First-principles data

compound & space group & method & volume [A^3/atom] & experiment \\
\hline
SbNS & P21/c & r2SCAN+rVV10 & 30.4 & - \\
monoclinic C$_{7}$H$_{14}$O$_{6}$P$_{2}$ & C2/c & r2SCAN+rVV10 & 9.0 & - \\
orthorhombic AuAg$_{3}$Sr & Cmcm & r2SCAN & 22.9 & - \\
triclinic NpSe$_{2}$BrCl & P$\bar{1}$ & r2SCAN+rVV10 & 29.9 & - \\
monoclinic Zn$_{2}$P$_{3}$Cl & C2/c & r2SCAN & 19.3 & - \\
hexagonal In$_{3}$Pt$_{2}$Y$_{3}$ & P$\bar{6}$2m & r2SCAN & 23.3 & - \\
Ca2ZnGa6 & C2/m & r2SCAN & 19.6 & - \\
monoclinic Cu$_{2}$Sc$_{3}$Ge$_{4}$ & C2/m & r2SCAN & 17.0 & - \\
ZrAl3-type Pd3In & I4/mmm & r2SCAN & 16.0 & - \\
La4C2F5 & Immm & r2SCAN & 18.6 & - \\
triclinic PuInCl$_{5}$ & P1 & r2SCAN+U & 29.4 & - \\
trigonal ZnLi$_{2}$Se$_{2}$ & P3m1 & r2SCAN+rVV10 & 18.8 & - \\
tetragonal LaBaB$_{12}$ & P4/mmm & r2SCAN & 10.6 & - \\
orthorhombic CuYCaSi$_{3}$ & Fmmm & r2SCAN & 19.3 & - \\
cubic UCaF$_{6}$ & Fm$\bar{3}$m & r2SCAN+U & 21.9 & - \\
beta-W-type InNb$_{3}$ & - & r2SCAN & 18.7 & volume 18.64 Å³/atom (diffraction) \\
orthorhombic MnEuH$_{5}$ & Pnma & r2SCAN & 8.7 & - \\
orthorhombic In$_{4}$AuRhSr$_{2}$ & Amm2 & r2SCAN & 25.0 & - \\
monoclinic PuCeTl$_{2}$S$_{4}$ & P2/m & r2SCAN+rVV10 & 27.5 & - \\
orthorhombic Cr$_{2}$YTmO$_{8}$ & F222 & r2SCAN+U & 12.9 & - \\
tetragonal BiRa$_{2}$O$_{4}$ & I4/mmm & r2SCAN & 19.3 & - \\
tetragonal Ag$_{2}$PdY & I4/mmm & r2SCAN & 18.9 & - \\
K4Rh3IrS8 & R-3m & r2SCAN & 20.0 & - \\
tetragonal Cu$_{4}$Zr$_{3}$Si$_{6}$ & I4/mmm & r2SCAN & 14.9 & volume 15.17 Å³/atom (diffraction) \\
hexagonal Nb$_{3}$YbO$_{6}$ & P6$_{3}$22 & r2SCAN & 12.8 & - \\
orthorhombic RhGaCa$_{2}$O$_{5}$ & Cmc2$_{1}$ & r2SCAN & 11.7 & - \\
cubic Zr$_{6}$BeK$_{8}$Cl$_{20}$ & Fm$\bar{3}$m & r2SCAN+rVV10 & 26.1 & - \\
TaRu & Pmma & r2SCAN & 15.7 & TaRu (P4/mmm): volume 15.79 Å³/atom (diffraction) \\
C11H11IN2O2 & P-1 & r2SCAN+rVV10 & 10.2 & - \\
monoclinic AgHgC$_{2}$O$_{6}$ & C2/c & r2SCAN & 12.1 & - \\
monoclinic Pt$_{3}$BaGe$_{2}$ & C2/m & r2SCAN & 20.2 & - \\
monoclinic Zn$_{2}$CoSc$_{8}$ & C2/m & r2SCAN & 20.7 & - \\